Simulation summary

Cs2AgYI6 (space group Fm-3m) / AM05 / theoretical band-gap energy 2.4 eV
trigonal GaInNSb (space group P3m1, no. 156) / LAK / theoretical band-gap energy 0.0 eV
Sc7GaN8 (space group C2/m) / r2SCAN0 / theoretical band-gap energy 2.2 eV
monoclinic VZrSe2Te2 (space group Pm, no. 6), shear strain of +4.5% between the [010] and [001] directions / PBE+D3(BJ) / theoretical band-gap energy 0.0 eV
AlInN2 (space group P3m1), on the lattice of AlGaN2 / GW (G0W0@PBE) / theoretical band-gap energy 2.7 eV; vs observed: Al0.5In0.5N (alloy, wurtzite, P63mc): optical gap = 2.56 eV (film, sputtered on sapphire, degenerate n-type 10^20-10^21 cm-3, Burstein-Moss shifted)
orthorhombic Si2N2O (space group Cmc21, no. 36), (001)-plane biaxial strain: -3% / DFT (PBEsol) / theoretical band-gap energy 5.4 eV
Ga4AlAsPSb3 (space group P1), P1 order with 80% unlike pairs / HSE06 hybrid DFT / theoretical band-gap energy 1.0 eV
trigonal GeSi5C6 (space group P3m1, no. 156), cell parameters taken from SnSi5C6 / HSE06@PBE / theoretical band-gap energy 2.6 eV
trigonal PbSiGe2 (space group P3m1, no. 156), cell parameters taken from SnSiGe2 / r2SCAN meta-GGA / theoretical band-gap energy 0.0 eV
BiScSeTe2, sheet / HSEsol (remark: doubtful: the k-points may have missed a band edge, or a crossing of bands) / theoretical band-gap energy 1.2 eV
cubic KNaSbNbO6 (space group F-43m, no. 216), +3% (110) biaxial strain, out-of-plane dimension fixed / DFT (PBEsol) / theoretical band-gap energy 1.6 eV
orthorhombic vanadium sulfide (V2S5) (space group Cmmm, no. 65), input structure: Cmmm, No. 65 / DFT (PBEsol) / theoretical band-gap energy 0.0 eV
monoclinic copper cadmium sulfide (CuCdS2) (space group C2/m, no. 12), cell parameters taken from CuZnS2 / WC / theoretical band-gap energy 0.0 eV
rhombohedral PbSi5N8 (space group R-3m, no. 166), +4.5% (0001) biaxial strain, out-of-plane dimension fixed / HSE06@PBE / theoretical band-gap energy 1.9 eV
hexagonal Au3Ag3In2 intermetallic (space group P-6m2, no. 187) / PW91 / theoretical band-gap energy 0.0 eV
monoclinic Ga2Sc8YLaN12 (space group C2/m, no. 12) / r2SCAN meta-GGA / theoretical band-gap energy 0.3 eV
beta-Si3N4 (space group P63/m, no. 176) / HSE06@PBE / theoretical band-gap energy 5.8 eV; vs observed: Si3N4 (amorphous): band gap = 5.0 eV (approximate value)
PbAs2O2Te2 (space group R-3m) / HSE06 hybrid DFT / theoretical band-gap energy 1.0 eV
rhombohedral sodium lanthanum sulfide (NaLaS2) (space group R-3m, no. 166) / HSE06 hybrid DFT / theoretical band-gap energy 3.4 eV
delafossite AlAgO2 (space group R-3m, no. 166), ε_[0001] = -3.6%, uniaxial / HSE06@PBE / theoretical band-gap energy 3.2 eV; vs observed: unstrained AlAgO2 (R-3m): optical gap = 3.6 eV (powder, diffuse reflectance)
wurtzite BeSe (space group P63mc) / PBE0 / theoretical band-gap energy 4.9 eV; vs observed: BeSe (F-43m): band gap = 4.2 eV
Cs2AgSbCl6 double perovskite (space group Fm-3m) / WC / theoretical band-gap energy 1.1 eV
Cd5HgSe6 (space group P-3m1), at 2 GPa / HSE06 hybrid DFT / theoretical band-gap energy 0.0 eV
MgSc2GeO6 (space group P21/c), at 5 GPa / HSE06 hybrid DFT / theoretical band-gap energy 6.4 eV